Calculated properties

crystal, symmetry, case, functional, remark, low-frequency dielectric constant, observed
RbAsS2, Cc, +2% (010) biaxial strain, r²SCAN, -, 7, -
Zn3Cd3S4Se2, P3m1, -, GGA-PBEsol, doubtful, 10, -
Zn5S4Se, R3m, -, GGA-PBEsol, -, 9, -
9R-BaSiO3, -, -, GGA-PBEsol, -, 19, "BaSiO3 (P212121): static permittivity = 11.1 (polycrystal, 92.4% dense, Hakki-Coleman resonator)"
Al6InN7, R3m, -0.5% uniaxial deformation along [0001], GGA-PBEsol, -, 9, -
ScGaGe2O7, C2, -, r²SCAN, -, 18, -
GaRb3P2O8, C2/m, -, r²SCAN, -, 9, -
CaSbO2Cl, P21/m, -, GGA-PBEsol, -, 13, -
Mg2PN3, Cmc21, +1% uniaxial strain along [001], r2SCAN+D3(BJ), -, 9, -
Li3SbS3Te, R3m, -, GGA-PBEsol, -, 5, -
ZrRb2Br6, Fm-3m, -, r2SCAN+D3(BJ), -, 8, -
InKC2O6, R-3, "under biaxial strain of +1.6% in the (0001) plane, other dimensions fixed", GGA-PBEsol, -, 8, -
SnIn2SrO6, R-3, -, r2SCAN+D3(BJ), -, 9, -
Na2KSbO4, I-42m, -, r²SCAN, -, 7, -
YAlO3, Pnma, -, r2SCAN+D3(BJ), -, 16, static permittivity = 15.7 (at 10 GHz)
BaSr5O6, P-62m, -, GGA-PBEsol, -, 17, -
MgAu2SiO4, C2/m, -, r2SCAN+D3(BJ), doubtful, 13, -
zinc-blende BP, -, -, GGA-PBEsol, -, 9, static permittivity = 11
Zn4MgSeTe4, Imm2, -, r2SCAN+D3(BJ), -, 10, -
GaInP2, Cmmm, at 3 GPa, r2SCAN+D3(BJ), -, 11, -
cubic YOH, F-43m, -, r2SCAN+D3(BJ), -, 14, -
Pd2RbK3H4, Amm2, -, r²SCAN, -, 9, -
TaAlO4, Cmmm, -, r²SCAN, -, 43, -
Cd3Mg2S5, R-3m, +1% (10-10) biaxial strain, GGA-PBEsol, doubtful, 25, -